Simulation summary

DFT (r2SCAN) gives the (10-10) surface of CrGe (space group P6/mmm) (14.3 Å film) an average DOS within approximately ±0.2 eV of the Fermi level of 0.711 states/eV per atom.

PET-OMAD-S (machine-learned potential) gives Y8PtP3Te4 (space group R-3m) an elastic tensor component C44 of 56.70 GPa and an isotropic Poisson ratio (VRH) of 0.264.

DFT (r2SCAN) predicts that a (010) slab of NaPSe3 (space group C2/m, monoclinic) (11.5 Å thick) has a surface energy σ of 0.21 J/m2.

DFT (r2SCAN) gives aluminum-site mercury (next to 6 Al, 2 Cu, 2 Ti and 2 W) in Al8CuWTi2 (space group Amm2, orthorhombic) (substitution level 1/24) a substitution energy E_sub of 0.98 eV.

DFT (LDA) predicts that a (101) slab of Ru3MoV2 (space group P4/mmm, tetragonal) (11.1 Å thick) has an E_vac − E_F of 3.82 eV.

hybrid DFT (HSE06) predicts that AuBaAs (space group Cmcm, orthorhombic) has a calculated electronic band gap of 0.00 eV.

vdW-DF-C09 predicts that In2NP (space group P3m1) has a calculated HOMO-LUMO gap of 0.000 eV.

DFT (r2SCAN) predicts that Ti7Ni6 (space group R-3m) has an average DOS within approximately ±0.4 eV of the Fermi level of 1.153 states/eV per atom.

DFT (r2SCAN) gives a (10-11) slab of NiIr4 (space group R-3m, rhombohedral) (7.0 Å thick) an E_vac − E_F of 5.19 eV.

vdW-DF gives a (110) slab of Pt3Co (space group Pmmm, orthorhombic) (8.8 Å thick) a net spin moment of 0.73 μB per atom.

DFT (PBEsol) gives a (0001) surface slab of Mo3BaTe3 (≈11 Å thick, Ba → Tl substitution at the outermost Ba sites) an average nearest-neighbor distance of 2.787 Å, a geometric thickness (center to center of the outermost atoms) of 9.346 Å and a nearest-neighbour separation between a substitutional atom and the host film of 3.465 Å.

hybrid DFT (HSE06) gives a neutral vacancy on the arsenic sublattice in AuTi6As2 (space group P31m, trigonal) (27 atoms/cell) an average DOS within approximately ±0.4 eV of the Fermi level of 0.665 states/eV per atom.

DFT (LDA) gives Mg substituting for Li (site 2 of 2) in hexagonal LiO (space group P63/mmc) (1 in 16) a net magnetic moment of the simulation cell (spin only) of 1 μ_B and a highest spin moment of any atom of 0.133 μ_B.

r2SCAN+D3(BJ) gives carbon-site silicon (next to 3 Ta and 3 Zr) in WTa2Zr2C5 (space group C2/m, monoclinic) (substitution level 1/15) an average DOS within approximately ±0.4 eV of the Fermi level of 0.258 states/eV per atom.

DFT (r2SCAN) predicts that Pt19Ir2Rh15 (space group Cm, monoclinic) (two solute atoms near each other) has an a-axis length of 11.64 Å, a unit cell dimension b of 11.60 Å, a lattice parameter c of 8.688 Å and a d_min(Ir–Ir) of 2.650 Å.

hybrid DFT (HSE06) gives germanium-site antimony in GeAs2Te4 (space group R-3m, rhombohedral) (substitution level 1/4) (remark: doubtful: it includes the strain energy of another functional's geometry) a substitution energy E_sub of 0.54 eV.

hybrid DFT (HSE06) predicts that germanium-site gallium in Nb4GeC2Sb (space group P-6m2, hexagonal) (substitution level 1/4) has an average DOS within approximately ±0.4 eV of the Fermi level of 0.378 states/eV per atom.

DFT (r2SCAN) predicts that a (10-11) slab of SnPd4Y2 (space group R-3m, rhombohedral) (3.9 Å thick) has an average nearest-neighbor distance of 2.691 Å, a z_max − z_min of the slab's atomic positions of 3.335 Å and a smallest interatomic separation of 2.665 Å.

MACE-MPA-0 (machine-learned potential) gives ZrHfAs2S2 (space group Imm2, orthorhombic) a formation enthalpy of -1.16 eV/atom.

vdW-DF-C09 gives selenium-site tellurium (site 1 of 4) in Pb7S3Se4 (space group Cm, monoclinic) (substitution level 1/12) (remark: doubtful: it includes the strain energy of another functional's geometry) a substitution energy E_sub of 0.58 eV.

DFT (LDA) gives a (001) slab of Al3YO6 (space group C2/c, monoclinic) (10.2 Å thick) (remark: doubtful: it includes the strain energy of another functional's geometry) a surface energy σ of 1.67 J/m2.

EAM (force field) predicts that Ni2Cu2Fe2Pd (space group P-1, triclinic) has an elastic-constant Debye temperature T_D of 319.9 K.

DFT (r2SCAN) predicts that Fe2TlS3 (space group Cmcm) has an a-axis length of 8.959 Å, a unit cell dimension b of 10.58 Å and a lattice parameter c of 5.093 Å. As measured, Fe2TlS3 (Cmcm) has a = 9.083, b = 10.754, c = 5.412 Å (diffraction, on the paper's own axes).

HISS predicts that a (010) slab of Au5Hf (space group Cmmm, orthorhombic) (18.1 Å thick) has an E_vac − E_F of 5.00 eV.